Ca3Ge(SO4)2(OH)6·3H2O (P63/mmc): theory against experiment

Volume. Calculations give 9.64 Å³/atom with r²SCAN. Measurements give 9.71 Å³/atom (296 K, diffraction).